First-principles data

Q: What does LDA give for CoNi₃ (space group R3̄m) (-1.5% biaxial strain in the (0001) plane)?
A: The near-Fermi-level density of states (DOS, window half-width ≈ 0.2 eV) is 1.184 states/eV per atom, the average Fermi velocity is 2.987 10⁵ m/s, the spin polarization ratio near the Fermi energy is -68.93 %, the highest spin magnetic moment among all atomic sites is 1.531 μ_B, the E(ε) − E(0) is 8.509 meV per atom and the mean in-plane normal stress in the tension-positive convention is -9.309 GPa.
Experiment gives unstrained CoNi3 (alloy, Fm-3m) an ordered moment of 1.9 μB (for Co, neutron diffuse scattering).

Task: estimate the r2SCAN result for HfW₂CN₂ (space group P3m1) (at 3 GPa).
Answer: near-Fermi-level density of states (DOS, window half-width ≈ 0.2 eV) 0.409 states/eV per atom

Q: What does PBEsol give for Ti₃MoAl₈ (space group Imm2)?
A: The a-axis length is 3.909 Å, the lattice parameter b is 3.915 Å, the unit-cell edge length c is 24.09 Å, the mass density is 4.103 g/cm³, the mean nearest-neighbour (NN) spacing is 2.687 Å and the shortest Al–X distance (X in the first shell) is 2.650 Å.

Task: estimate the PBEsol result for Ca₃CdO₄ (space group Cmmm) (-1.5% uniaxial strain along [100]).
Answer: ε_s 15.5

Task: estimate the PBE result for MgSn₂ZnO₄ (space group Pmmm) (on the lattice of MgCu2ZnO4).
Answer: mean nearest-neighbour (NN) spacing 2.071 Å and ⟨d⟩ from the Sn site to its 6 NNs 2.139 Å

Q: What does LDA give for Zr₂CN (space group P4/mmm) (+1.5% uniaxial strain along [001])?
A: The lowest zone-center optical phonon frequency (negative if imaginary) is 215.2 cm-1.

Q: What does r2SCAN+D3(BJ) give for InTaSe4 (space group P-6m2) (at 2 GPa)?
A: The a-axis length is 3.522 Å, the unit-cell edge length c is 12.57 Å, the mass density is 7.520 g/cm³, the mean nearest-neighbour (NN) spacing is 2.658 Å, the shortest Se–X distance (X in the first shell) is 2.610 Å and the maximum distance from Se to its first-shell neighbors is 2.705 Å.

Q: What does PET-MAD-S 1.6 (machine-learned potential) give for Sn₅Ge (space group Cm) (+1.2% biaxial strain in the (010) plane)?
A: The atomic volume is 33.8 Å^3/atom.